DFT results

Q: What does LAK give for CsRbLa2O4 (P-6m2)?
A: The absorption edge at α = 10 μm⁻¹ is 4.555 eV, the R at 589 nm is 10.80 %, the optical constant n at 589 nm is 1.979, the imaginary part of the refractive index at 589 nm is 0.000, the optical constant n at 193 nm is 2.276 and the imaginary part of the refractive index at 193 nm is 0.834.

Task: estimate the DFT-HSE06 result for WSSe (P-6m2) ((0001)-plane biaxial strain: +1%).
Answer: theoretical bandgap energy 0.93 eV
Experiment gives WSSe (P3m1) an optical gap of 1.9 eV (film, 1 layer, 0 K, photoluminescence).

Task: estimate the DFT-r2SCAN result for Ca2Nb2O7 (C2/m) ((001)-plane biaxial strain: +2%).
Answer: maximum first-shell bond length around oxygen 1.925 Å and strain perpendicular to the (001) plane -2.443 %

Task: estimate the r²SCAN+D3(BJ) result for Sn2Ta2SSe7 (P3m1).
Answer: theoretical bandgap energy 0.00 eV

Q: What does DFT-PBEsol give for Zn8SeTe7 (Pmm2) (remark: doubtful)?
A: The imaginary part of the refractive index at 589 nm is 0.247 and the imaginary part of the refractive index at 193 nm is 2.529.

Task: estimate the DFT-PBEsol result for Sc3PtMn2 (P4/mmm).
Answer: heat of formation -0.34 eV/atom

Task: estimate the MACE-MPA-0 (machine-learned potential) result for Co2PtNi8 (C2/m).
Answer: volume 11.4 Å^3/atom

Q: What does r²SCAN+D3(BJ)-ATM give for Ca6SO2I6 (P-31m)?
A: The volume is 28.7 Å^3/atom.

Q: What does PET-OMat-S (machine-learned potential) give for FePb4S2Te3 (I4mm)?
A: The heat of formation is -0.23 eV/atom.

Q: What does DFT-r2SCAN give for Ta3Ti2W3 (Immm) (+0.8% [001] uniaxial strain)?
A: The D(E) averaged from about 0.2 eV below to about 0.2 eV above E_F is 0.978 states/eV per atom, the strain-induced change in total energy is 0.645 meV/atom and the σ_uniaxial (tensile > 0) is 1.532 GPa.

Task: estimate the DFT-PBEsol result for antiperovskite Sc3InN (Pm-3m).
Answer: volume 17.3 Å^3/atom
When it is measured, the volume is 17.60 Å³/atom (diffraction).

Q: What does DFT-PBEsol give for TaSi3C4 (Amm2)?
A: The D(E) averaged from about 0.2 eV below to about 0.2 eV above E_F is 0.261 states/eV per atom, the G_Hill is 112.4 GPa, the VRH-averaged elastic modulus E is 285.6 GPa, the Poisson's ratio (Voigt–Reuss–Hill average) is 0.271, the longitudinal sound speed in the polycrystalline material is 7.896 km s⁻¹ and the isotropic aggregate V_S is 4.426 km s⁻¹.

Task: estimate the DD-r²SCANH result for Cs2LiRhF6 (P-3m1) (+1% [11-20] uniaxial strain).
Answer: theoretical direct gap E_g,dir 7.838 eV

Q: What does r²SCAN+rVV10 give for MnC18N5H16O4 (P-1) ([001] axis strained by +4.5%, remaining dimensions unchanged) (remark: doubtful)?
A: The electron band mass is 3.01 mₑ.

Q: What does DFT-PBEsol give for UAu2Si2 (P4/nmm) (remark: not the ground state)?
A: The volume is 18.2 Å^3/atom.

Q: What does HISS give for Lu2C (R-3m)?
A: The D(E) averaged from about 0.2 eV below to about 0.2 eV above E_F is 0.198 states/eV per atom, the ⟨v_F⟩ is 2.042 10⁵ m/s, the G_Hill is 54.36 GPa, the VRH-averaged elastic modulus E is 133.5 GPa, the C11 is 211.8 GPa and the C12 is 46.55 GPa.